{"formula": "tetragonal La2SrTe2F4", "sg": "#139", "case": "in the SrLa2Se2F4 lattice", "xc": "r2SCAN+SOC", "calculated band gap [eV]": 0.59}
{"formula": "reidite (ZrSiO4)", "xc": "PET-OMAD-S+D3(BJ) (machine-learned potential)", "remark": "without LO-TO splitting", "highest Γ-point phonon frequency [cm-1]": 883, "measured": "highest zone-centre phonon 887 cm⁻¹ (298 K, Raman)"}
{"formula": "MoCuO4-III", "xc": "PBEsol+SOC", "remark": "not the ground state", "DOS near EF (about ±0.4 eV) [states/eV per atom]": 0.238, "maximum site-projected spin moment [Bohr magnetons]": 0.544, "maximum absolute local orbital moment [Bohr magnetons]": 0.051}
{"formula": "monoclinic MnAgO2", "sg": "#12", "xc": "optB86b-vdW+SOC", "remark": "not the ground state", "magnetic moment [μ_B/atom]": 0.99}
{"formula": "In2AlP3", "sg": "P-3m1", "case": "-3% biaxial strain in the (0001) plane", "xc": "r2SCAN+rVV10", "volume [Å³ per atom]": 18.4}
{"formula": "orthorhombic ZrCdO3", "sg": "#62", "xc": "SevenNet-0 (machine-learned potential)", "volume [Å³ per atom]": 13.1}
{"formula": "tetragonal Ir2WTiY", "sg": "#119", "xc": "GGA-PBEsol", "C33 [GPa]": 268.6, "C44 [GPa]": 57.66, "intraband plasma frequency ωp (isotropic average) [eV]": 3.945, "bare in-plane plasma frequency ωp,ab [eV]": 4.249, "intraband plasma energy for polarisation parallel to the c axis [eV]": 3.252, "ρ × λ (directional average) [10⁻¹⁶ Ω m²]": 13.44}
{"formula": "trigonal AuScS2", "sg": "#156", "xc": "DFT-LDA", "remark": "doubtful: it includes the strain energy of another functional's geometry", "formation energy per atom [eV per atom]": -1.15}